{"formula": "CdTl2SnPo4", "sg": "I-42m", "xc": "DFT-r2SCAN", "r2SCAN gap without the coupling [eV]": 0.17}
{"formula": "C3H3KO3", "sg": "P21/c, No. 14", "xc": "DFT-r2SCAN", "r2SCAN gap without the coupling [eV]": 2.83}
{"formula": "Rb2AsH", "sg": "Cmcm, No. 63", "xc": "DFT-r2SCAN", "r2SCAN gap without the coupling [eV]": 1.25}
{"formula": "Rb2SrGeCl6", "sg": "P21/c, No. 14", "xc": "DFT-r2SCAN", "r2SCAN gap without the coupling [eV]": 4.17}
{"formula": "C4H6N2O4", "sg": "P-1, No. 2", "xc": "DFT-r2SCAN", "r2SCAN gap without the coupling [eV]": 3.45}
{"formula": "Na2GeBr4", "sg": "Pbam, No. 55", "xc": "DFT-r2SCAN", "r2SCAN gap without the coupling [eV]": 2.93}
{"formula": "FrCuAu2S2", "sg": "C2/m, No. 12", "xc": "DFT-r2SCAN", "r2SCAN gap without the coupling [eV]": 1.50}
{"formula": "PbCd4O5", "sg": "I4/m, No. 87", "xc": "DFT-r2SCAN", "r2SCAN gap without the coupling [eV]": 0.92}
{"formula": "C5H6OS2", "sg": "Pna21, No. 33", "xc": "DFT-r2SCAN", "r2SCAN gap without the coupling [eV]": 3.22}
{"formula": "RbNaB2Cl8", "sg": "R-3m, No. 166", "xc": "DFT-r2SCAN", "r2SCAN gap without the coupling [eV]": 5.98}
{"formula": "Hg7P6Br4", "sg": "P21/c, No. 14", "xc": "DFT-r2SCAN", "r2SCAN gap without the coupling [eV]": 1.88}
{"formula": "K2Pb3(CO3)3F2", "sg": "P63/mmc", "xc": "DFT-r2SCAN", "r2SCAN gap without the coupling [eV]": 3.92, "expt.": "optical gap = 4.32 eV (powder, UV-vis diffuse reflectance)"}
{"formula": "NaLi2PSe4", "sg": "I-42m, No. 121", "xc": "DFT-r2SCAN", "r2SCAN gap without the coupling [eV]": 1.79}
{"formula": "Y(SO4)(OH)", "sg": "P21/c, No. 14", "xc": "DFT-r2SCAN", "r2SCAN gap without the coupling [eV]": 6.27}
{"formula": "Ti(PO4)F", "sg": "C2/c, No. 15", "xc": "DFT-r2SCAN", "r2SCAN gap without the coupling [eV]": 3.02}
{"formula": "NaMg2TcN4", "sg": "Pmn21", "xc": "DFT-r2SCAN", "r2SCAN gap without the coupling [eV]": 2.35}